Computed values

Calculations on WIr3 (space group Pm-3m) with DFT-PBEsol yield an electronic density of states near the Fermi level (within about 0.2 eV) of 0.678 states/eV per atom and a Fermi velocity averaged over the Fermi surface of 4.717 10⁵ m/s.

Calculations on rhombohedral Zn7S5Se2 (space group R3m, #160) with DFT-PBE yield a me* of 0.14 m0.

With PBE+D3(BJ), we obtain for H2Sb2TiO6 (space group P-3m1) (on the lattice of H2Sb2ZrO6) (remark: doubtful) a calculated energy band gap of 2.08 eV.

Calculations on orthorhombic Ta2O5 (space group Cmmm, #65) with DFT-PBEsol (remark: without LO-TO splitting) yield a highest optical phonon frequency at Γ of 849 cm^-1.

With PBE+SOC, we obtain for cubic MnAu (space group Pm-3m, #221) (remark: not the ground state) an electronic density of states near the Fermi level (within about 0.2 eV) of 0.612 states/eV per atom, a Fermi velocity averaged over the Fermi surface of 5.284 10⁵ m/s and a maximum local spin moment of 3.756 μ_B. Measurements on MnAu (CsCl type, tetragonally distorted at room temperature, P4/mmm) find an ordered moment of 4.6 μB (for Mn, extrapolated to 0 K).

With HSE06@PBE, we obtain for ZnSiN2 (space group P3m1) (+1.5% biaxial strain in the (0001) plane, other dimensions held) a calculated energy band gap of 2.06 eV.

Calculations on fcc Cu with PET-MAD-S 1.6 (machine-learned potential) yield a G_VRH of 44.35 GPa, a VRH-averaged elastic modulus E of 119.6 GPa, an elastic stiffness constant C11 of 163.9 GPa, an elastic stiffness constant C12 of 115.9 GPa, an elastic stiffness constant C44 of 66.86 GPa and a Poisson's ratio from the Hill-averaged bulk and shear moduli of 0.349. In experiments on it, the shear modulus is 46 GPa (fcc), the Young's modulus is 117 GPa (hard temper), the C11 is 170.2 GPa (single crystal), the C12 is 121 GPa (single crystal, 300 K), the C44 is 75.3 GPa (fcc) and the Poisson's ratio is 0.34 (fcc, 298 K).

With DFT (LDA), we obtain for an isolated sheet of MgZnPI (+2% in-plane uniaxial strain perpendicular to the shortest lattice vector) a frequency of the lowest Γ-point optical mode (negative values denote imaginary frequencies) of 27.03 cm^-1.

Calculations on tetragonal TiSi3O8 (space group P-4m2, #115) (-1% strain applied along the [001] axis) with PBEsol+D3(BJ)-ATM (remark: doubtful) yield a me* of 2.31 m0.

Calculations on monoclinic Na4SnO3 (space group Cc, #9) ((100)-plane biaxial strain: -0.8%) with DFT-r2SCAN yield a me* of 1.38 m0.

With DFT-PBEsol, we obtain for rhombohedral Sn2SSe (space group R-3m, #166) a ΔEf of -0.45 eV/atom.

With PET-OMAD-S (machine-learned potential), we obtain for Ta2MoO8 (space group Cmmm) a mean atomic volume of 13.7 A^3/atom.

Calculations on monoclinic Ta3NbC4 (space group C2/m, #12) (-0.5% strain applied along the [001] axis) with DFT-PBE yield an electronic density of states near the Fermi level (within about 0.2 eV) of 0.340 states/eV per atom, an energy difference ΔE with respect to the unstrained lattice of 0.429 meV atom⁻¹ and an applied uniaxial stress (σ > 0 for tension) of -2.422 GPa.

With PET-OMAD-S (machine-learned potential), we obtain for hexagonal InNbC2 (space group P63mc, #186) an elastic stiffness constant C44 of 38.47 GPa, a Poisson's ratio from the Hill-averaged bulk and shear moduli of 0.370, a longitudinal sound velocity vl (polycrystalline) of 5.567 km/s, a polycrystalline transverse sound velocity of 2.527 km/s and a Debye temperature from elastic constants of 343.3 K.

Calculations on orthorhombic SnSi3CGe3 (space group Pmm2, #25) ((001)-plane biaxial strain: -2.4%) with DFT-PBEsol yield an electronic density of states near the Fermi level (within about 0.2 eV) of 0.217 states/eV per atom, an energy difference ΔE with respect to the unstrained lattice of 10.35 meV atom⁻¹ and a ⟨σ∥⟩ (tension positive) of -3.590 GPa.

Calculations on 10H-SiC (space group P3m1, #156) (external pressure of 10 GPa) with GFN1-xTB (tight binding) yield a mean atomic volume of 10.8 A^3/atom. In the lab, SiC (P3m1) at ambient pressure shows a volume of 10.34 Å³/atom (diffraction).

With DFT-PBEsol, we obtain for rhombohedral LuInO3 (space group R-3c, #167) a me* of 0.26 m0.

With r²SCAN+D3(BJ), we obtain for MgZnO2 (space group R-3m) (remark: doubtful: it includes the strain energy of another functional's geometry) a ΔEf of -2.35 eV/atom.

With GW (G₀W₀@PBE), we obtain for SnGeSeTe (space group Pmn21) (+1.5% uniaxial strain along [100]) a calculated energy band gap of 0.55 eV.

Calculations on hexagonal Sc2AgSnN4 (space group P-6m2, #187) with vdW-DF-C09 yield an electronic density of states near the Fermi level (within about 0.2 eV) of 0.280 states/eV per atom.

With GW (G₀W₀@PBE), we obtain for Li2ZrN2 (space group P-3m1) (+3% uniaxial strain along [11-20]) a calculated smallest valence-to-conduction band gap at the same k-point of 3.349 eV.

Calculations on Zr2Ti3 (space group R-3m) with revPBE yield an electronic density of states near the Fermi level (within about 0.2 eV) of 1.869 states/eV per atom.

With DFT-PBEsol, we obtain for Ga2AlN3 (space group Imm2) a calculated smallest valence-to-conduction band gap at the same k-point of 2.318 eV. Measurements on Ga2AlN3 (alloy, P63mc) find a band gap of 4.09 eV (film, photoluminescence peak).

With DFT-PBE, we obtain for CuGeO2 (space group Cmc21) (-3% biaxial strain in the (001) plane) an electronic density of states near the Fermi level (within about 0.2 eV) of 0.333 states/eV per atom, an energy difference ΔE with respect to the unstrained lattice of 17.01 meV atom⁻¹ and a ⟨σ∥⟩ (tension positive) of -7.556 GPa.